CeNaP2Se6 (space group P21/c) by PBE+D3 => energy of formation -0.75 eV per atom
tetragonal CeC2 (space group I4/mmm) by r2SCAN+D3 => energy of formation -0.29 eV per atom [lab value: formation enthalpy = -97.1 kJ/mol (tetragonal, 298 K)]
InSb2Se4Br (space group C2/m) by r2SCAN+rVV10, corrected for spin-orbit coupling => energy of formation -0.50 eV per atom
AlB2-type uranium diboride by PBE+D3 => energy of formation -0.61 eV per atom [lab value: formation enthalpy = -164.4 kJ/mol (298.15 K, fluorine combustion calorimetry)]
tetragonal TlInSe2 (space group I4/mcm) by AM05 => energy of formation -0.50 eV per atom
α-sodium metavanadate by vdW-DF3-opt2 => energy of formation -2.46 eV per atom [lab value: formation enthalpy = -1148 kJ/mol (298 K, Barin's thermochemical tables)]
C15 Co2Hf by HSE06+D3 => energy of formation -0.18 eV per atom [lab value: formation enthalpy = -118.2 kJ/mol (298 K, direct synthesis calorimetry)]
neodymium tetraboride (NdB4) (space group P4/mbm) by PBE0 => energy of formation -0.62 eV per atom [lab value: formation enthalpy = -266 kJ/mol (give or take 0.016, at 298 K)]
chalcopyrite copper gallium telluride (space group I-42d) by optB86b-vdW => energy of formation -0.23 eV per atom [lab value: formation enthalpy = -168.2 kJ/mol]
strontium copper oxychloride (Sr2CuO2Cl2) (space group I4/mmm) by HSE06+D3 => energy of formation -2.35 eV per atom
D03 GaFe3 by rVV10 => energy of formation -0.05 eV per atom
Heusler Co2TiSn (space group Fm-3m) by DFT-r2SCAN => energy of formation -0.37 eV per atom [lab value: formation enthalpy = -154 kJ/mol (powder, 298 K, high-temperature direct synthesis calorimetry)]
rock salt cerium monosulfide by PET-OMat (a learned potential that was trained on PBE), at its own relaxed structure and not DFT's => energy of formation -2.04 eV per atom [lab value: formation enthalpy = -459.4 kJ/mol, or -2.381 eV/atom (298 K)]
TaPbSe2 (space group P-6m2) by MS2 => energy of formation -0.67 eV per atom
fergusonite LaNbO4 (space group C2/c) by DFT (LDA) => energy of formation -3.47 eV per atom
Fe2YbO4 (space group R-3m) by revPBE => energy of formation -1.72 eV per atom
Rb2Zn3Se4O12 (space group P21/c) by DFT-HSE06 => energy of formation -1.26 eV per atom
marcasite-type ruthenium diarsenide (space group Pnnm) by DFT-r2SCAN => energy of formation -0.45 eV per atom
C15 Al2Sc by LAK => energy of formation -0.53 eV per atom [lab value: formation enthalpy = -141.6 kJ/mol (reaction calorimetry)]
Ru2VSi (space group Fm-3m) by revPBE => energy of formation -0.55 eV per atom
lanthanum copper oxytelluride (LaCuOTe) (space group P4/nmm) by BEEF-vdW => energy of formation -1.91 eV per atom
aluminum bromide (AlBr3) (space group P21/c) by PET-OMATPES (a learned potential that was trained on r2SCAN), at its own relaxed structure and not DFT's => energy of formation -1.26 eV per atom [lab value: formation enthalpy = -527.2 kJ/mol (298.15 K, evaluated thermochemical table)]
UB4 (space group P4/mbm) by r2SCAN+rVV10, corrected for spin-orbit coupling => energy of formation -0.56 eV per atom [lab value: formation enthalpy = -58.7 kcal/mol (298 K)]
TmPO4 (space group I41/amd) by optB88-vdW => energy of formation -3.26 eV per atom [lab value: formation enthalpy = -1965 kJ/mol (powder, 298.15 K, oxide-melt solution calorimetry)]
hexagonal GaPtMn (space group P63/mmc) by AM05 => energy of formation -0.42 eV per atom
lacunar spinel V4GaS8 (space group F-43m) by RPBE => energy of formation -0.85 eV per atom
CdBi2S4 (space group C2/m) by DFT-r2SCAN => energy of formation -0.53 eV per atom
strontium peroxide (SrO2) (space group I4/mmm) by DFT-HSE06 => energy of formation -1.90 eV per atom [lab value: formation enthalpy = -153.6 kcal/mol, or -2.22 eV/atom (298 K)]
Zn2MoO4(TeO3) (space group P21) by DFT-PBEsol => energy of formation -1.57 eV per atom
SnGeS3 (space group P21/c) by rev-vdW-DF2 => energy of formation -0.43 eV per atom
rock salt ytterbium phosphide by HSE06, corrected for spin-orbit coupling => energy of formation -1.22 eV per atom
monoclinic hafnium oxide by PET-OMATPES (a learned potential that was trained on r2SCAN), at its own relaxed structure and not DFT's => energy of formation -3.87 eV per atom [lab value: formation enthalpy = -1145 kJ/mol (monoclinic)]